compound, space group, system, experimental value, method, remark, result
MgZnSe2, P3m1, -, -, PBEsol, -, Debye temperature from elastic constants 246.1 K
Pt, No. 225, "(001) slab, 15.9 Å film", -, PBE, -, mean nearest-neighbour distance 2.786 angstrom; separation of the film's two opposite outermost atomic planes 13.78 angstrom; smallest interatomic separation 2.768 angstrom
SiP₂, No. 55, "ultrathin sheet, 3 layers", "bulk SiP2 (Pbam): optical gap = 1.89 eV (300 K, optical absorption)", r²SCAN+D3(BJ), -, calculated band-gap energy 1.08 eV
MnFe₃, No. 65, "(010) slab, 3.9 Å film", -, optB88-vdW, doubtful, magnetic moment per atom 1.66 Bohr magnetons per atom
tetragonal SrTiO₃, -, "neutral oxygen vacancy (4-fold site), 40-atom cell", -, PBE, -, mean outward relaxation of the nearest neighbours around the defect 0.083 angstrom; displacement d_max of the most displaced host atom 0.164 angstrom
Hf2TiVO8, Pm, "Cl substituting for O (site 3 of 8), 1 in 16", -, WC, -, total magnetization of the cell 3 μ_B; maximum spin magnetic moment on a single atom 1.698 μ_B
WSTe, No. 160, -, -, PBE+D3(BJ), -, hole effective mass mh* harmonically averaged over directions 0.767 m_e
CrFe4, C2/m, "(100) surface, 5.7 Å film", -, PBEsol, -, electronic density of states near the Fermi level (within about 0.2 eV) 1.176 states/eV per atom; spin polarization near the Fermi level -26.70 %; maximum spin magnetic moment on a single atom 2.471 μ_B
HgS, No. 186, "(101̄0) slab, 11.0 Å film", HgS (phase not stated): ionisation energy = 5.9 eV (photoelectric threshold), PBE, -, ionization potential (IP) 5.51 eV
IrAl₃, No. 166, "(112̄0) slab, 8.6 Å film", -, LDA, -, calculated band-gap energy 0.00 eV
Sn₃V₂O₈, No. 5, "ultrathin sheet, 2 layers", -, rev-vdW-DF2, -, hole effective mass mh* harmonically averaged over directions 1.304 m_e
Zr₄TaC₅, No. 139, "(110) slab, 4.6 Å film", -, SevenNet-l3i5 (machine-learned potential), -, specific surface energy 1.59 J m⁻²